{"compound": "VRbCl6", "space_group": "F-43m", "method": "r2SCAN", "cell volume per atom [Å³/atom]": 30.0}
{"compound": "Au2PtMn", "space_group": "I4/mmm", "method": "PBE", "cell volume per atom [Å³/atom]": 16.5}
{"compound": "TaLu3O4N2", "space_group": "P21", "method": "HSE06", "cell volume per atom [Å³/atom]": 12.6}
{"compound": "CaTiAsH", "space_group": "P4/nmm", "method": "r2SCAN", "cell volume per atom [Å³/atom]": 17.2}
{"compound": "trirutile-type MnSb2O6", "method": "r2SCAN", "cell volume per atom [Å³/atom]": 11.7, "experiment": "MnSb2O6 (P321): volume = 11.75 Å³/atom (diffraction)"}
{"compound": "EuGa2", "space_group": "P6/mmm", "method": "r2SCAN", "cell volume per atom [Å³/atom]": 23.8, "experiment": "volume = 24.63 Å³/atom (diffraction)"}
{"compound": "NiSc2Ge", "space_group": "Pnma", "method": "PBE", "cell volume per atom [Å³/atom]": 18.6}
{"compound": "ReHgCl6", "space_group": "C2", "method": "r2SCAN+rVV10", "cell volume per atom [Å³/atom]": 26.0}
{"compound": "PtAcGe2", "space_group": "Cmcm", "method": "r2SCAN", "cell volume per atom [Å³/atom]": 22.4}
{"compound": "Y2LiSbO6", "space_group": "P21/c", "method": "PBE", "cell volume per atom [Å³/atom]": 12.3}
{"compound": "MnZnCl4", "space_group": "I-4", "method": "r2SCAN+U+rVV10", "cell volume per atom [Å³/atom]": 25.3}
{"compound": "TaGaSr2O6", "space_group": "I4/m", "method": "r2SCANh", "cell volume per atom [Å³/atom]": 12.2, "experiment": "volume = 12.27 Å³/atom (298 K, diffraction)"}
{"compound": "Fe4Co5Ge3", "space_group": "I-4m2", "method": "r2SCAN", "cell volume per atom [Å³/atom]": 11.5}
{"compound": "ThCu2Ba2S5", "space_group": "C2/m", "method": "r2SCAN", "cell volume per atom [Å³/atom]": 24.0, "experiment": "volume = 23.49 Å³/atom (100 K, diffraction)"}
{"compound": "MgAc2Sb4", "space_group": "Pm", "method": "r2SCAN+rVV10", "cell volume per atom [Å³/atom]": 32.8}
{"compound": "LiNbO3-type TiMgO3", "method": "PBE", "cell volume per atom [Å³/atom]": 10.5, "experiment": "TiMgO3 (R-3): volume = 10.25 Å³/atom (diffraction)"}